Calculated properties

Task: estimate the r2SCAN+rVV10 result for Ag2 Ge1 K2 S4 [Fddd].
Answer: density 3.77 g/cc, energy relative to the most stable decomposition products -12 meV per atom and cohesive energy (E$_{coh}$) 3.52 eV atom⁻¹

Task: estimate the DFT (r2SCAN) result for tetragonal CoSe [P4/nmm].
Answer: largest atomic magnetic moment 1.80 Bohr magnetons, μ$_{0M}$ 0.00 T, absolute value of the spin polarization at E$_{F}$ 0.0 % and E(lowest non-FM order) − E(FM) -73 meV per magnetic atom

Q: What does r2SCAN+U give for ferric arsenate [Cc]?
A: The atomic volume is 18.1 Å^3/atom.
Measurements on FeAsO4 (P21/c) find a volume of 12.36 Å³/atom (diffraction).

Q: What does hybrid DFT (HSE06) give for CsPbF3 [R3c]?
A: The theoretical minimum direct energy gap is 4.79 eV.

Q: What does DFT (r2SCAN) give for Be2 Ni3 Y1 [P6/mmm]?
A: The ΔE$_{f}$ is -0.45 eV atom⁻¹.

Q: What does r2SCAN+U give for Li2 Mo1 Ni1 O4 [C2/c]?
A: The atomic volume is 9.4 Å^3/atom.

Q: What does DFT (r2SCAN) give for lithium magnesium orthosilicate [P2/c]?
A: The incompressibility is 139 GPa.

Q: What does DFT (r2SCAN) give for Ba1 Fe1 K1 O2 [P4/nmm]?
A: The atomic volume is 20.5 Å^3/atom.

Task: estimate the r2SCAN+D4 result for beta-bismuth trifluoride.
Answer: ΔE$_{f}$ -2.65 eV atom⁻¹
Experiment gives it a formation enthalpy of -899.6 kJ/mol (solution calorimetry).

Q: What does DFT (r2SCAN) give for F3 Li3 Mo1 O3 [R3]?
A: The net spin moment is 0.00 Bohr magnetons per atom.

Q: What does DFT-PBE give for Mn3WO6 [R3]?
A: The atomic volume is 11.5 Å^3/atom.
In the lab, Mn3WO6 (R-3) shows a volume of 11.96 Å³/atom (diffraction).

Q: What does hybrid DFT (HSE06) give for Li1 Lu1 O2 [Pnnm]?
A: The theoretical bandgap is 6.14 eV.

Q: What does r2SCAN+rVV10 give for Be1 O5 Se2 [C2]?
A: The energy relative to the most stable decomposition products is -3 meV per atom.

Task: estimate the DFT (r2SCAN) result for Ir2 K2 O9 Sr2 [P$\bar{3}$m1].
Answer: theoretical bandgap 0.66 eV

Q: What does diffusion Monte Carlo on cohesion (with LDA's fixed nodes) give for YAlO3 [Pnma]?
A: The DMC cohesive energy is 6.98 eV atom⁻¹.

Task: estimate the DFT (r2SCAN) result for Ag2 Al7 Ca3 [R$\bar{3}$m].
Answer: density 3.60 g/cc, energy relative to the most stable decomposition products -15 meV per atom, cohesive energy (E$_{coh}$) 3.43 eV atom⁻¹ and density of states at the Fermi level 0.38 per eV per atom

Task: estimate the DFT (r2SCAN) result for LaReC2 [Pnma].
Answer: ΔE$_{f}$ -0.08 eV atom⁻¹

Task: estimate the DFT (r2SCAN) result for RbPO3 [C2221].
Answer: ΔE$_{f}$ -2.43 eV atom⁻¹
Measurements on RbPO3 (P21/c) find a formation enthalpy of -1237 kJ/mol (298.15 K, National Bureau of Standards evaluation of decomposition pressures).

Task: estimate the DFT (r2SCAN) result for Nb3 Si1 [Cmmm].
Answer: ΔE$_{f}$ -0.22 eV atom⁻¹

Q: What does DFT (r2SCAN) give for Cd1 O6 Sb2 [P6$_{3}$/mcm]?
A: The ΔE$_{f}$ is -1.51 eV atom⁻¹.

Task: estimate the r2SCAN+U result for Mg2 Mn3 O8 [R$\bar{3}$m].
Answer: ΔE$_{f}$ -2.27 eV atom⁻¹

Q: What does r2SCAN+rVV10 give for ordered CsIn$_{0.5}$Ga$_{0.5}$F$_{3}$ [Fm$\bar{3}$m]?
A: The density is 5.07 g/cc, the energy relative to the most stable decomposition products is 34 meV per atom and the cohesive energy (E$_{coh}$) is 4.10 eV atom⁻¹.

Task: estimate the an optimally tuned hybrid (PBE-based, with a spin-orbit correction) result for Cr2 K2 O8 Pb1 [R$\bar{3}$m].
Answer: theoretical E$_{g}$^dir − E$_{g}$ (optimally tuned hybrid) 0.06 eV

Task: estimate the DFT (r2SCAN) result for C14 Laves phase ZrRu$_{2}$.
Answer: density 9.93 g/cc, energy relative to the most stable decomposition products 80 meV per atom, cohesive energy (E$_{coh}$) 6.49 eV atom⁻¹ and density of states at the Fermi level 0.96 per eV per atom